Compound, Space group, Case, Theory, Remark, Result, lab value
elemental rubidium, "I4/mmm, No. 139", -, vdW-DF, -, average volume per atom 75 Å^3/atom, "Rb (Im-3m): volume 88.37 Å³/atom (77 K, diffraction)"
AuH2RbS2, "Pm, No. 6", -, rev-vdW-DF2, doubtful, hole conductivity effective mass (directional harmonic mean) 3.270 mₑ, -
Cl3CoIMn, "P1, No. 1", -, LDA, not the ground state, net magnetic moment μ 1.3 μ_B/atom, -
Ag3CuS8Si2Zn2, "P1, No. 1", -, HSE06, -, "calculated direct gap Eg,dir 2.566 eV", -
Ge4HfTa4TiZr2, "P4mm, No. 99", +1% uniaxial strain along [100], PBEsol, -, average volume per atom 18 Å^3/atom, -
BeCd3S2Te2, "Pm, No. 6", -0.75% biaxial strain in the (001) plane, r2SCAN, -, hole conductivity effective mass (directional harmonic mean) 0.305 mₑ; strain energy per atom 1.044 meV per atom; mean in-plane normal stress in the tension-positive convention -0.703 GPa, -
BeHg3SeTe3, "Amm2, No. 38", -, MS2, -, reflectance at 589 nm 37.48 %; 589 nm refractive index 3.612; extinction coefficient k at 589 nm 1.356; 193 nm refractive index 1.599; extinction coefficient k at 193 nm 2.213, -
In5Ir2, "C2/c, No. 15", -, PET-OMat-S (machine-learned potential), -, E_f -0.2 eV/atom, -
C4H10N4O2, "P2_1/c, No. 14", +5.4% shear strain between [010] and [001], HSE06+BSE, -, lowest direct exciton binding energy 1.438 eV; energy of the first bright exciton 4.885 eV; RI at 589 nm (incl. excitons) 1.763, -
AsBInSb, "P4/mmm, No. 123", -, PBEsol, -, mean density of states in a window of roughly ±0.2 eV centred on EF 0.463 states/eV per atom; ⟨vF⟩ 9.999 10⁵ m/s, -
LaP2Sc, "R-3m, No. 166", -, RPA@r²SCAN, -, E_f -1.6 eV/atom, -
dibromogermane, "C2/c, No. 15", -, rVV10, -, average volume per atom 22 Å^3/atom, -
ordered W0.5Mo0.5Pd2, "P4/mmm, No. 123", +3% shear strain between [001] and [110], PBEsol, -, calculated band gap 0.0 eV, -
ferrocene (C10H10Fe), "P2_1/c, No. 14", at 1 GPa, HSE06+D3(BJ), -, lowest q = 0 optical phonon frequency ν_opt (minus sign if imaginary) 50.54 cm^-1, -
C5H5BO4, P21/c, +2.4% biaxial strain in the (001) plane, r²SCAN+D3(BJ), -, distance from boron to the furthest atom in its first coordination sphere 1.363 angstrom, -
CaZn, "Cmcm, No. 63", -, BEEF-vdW, -, calculated band gap 0.0 eV, -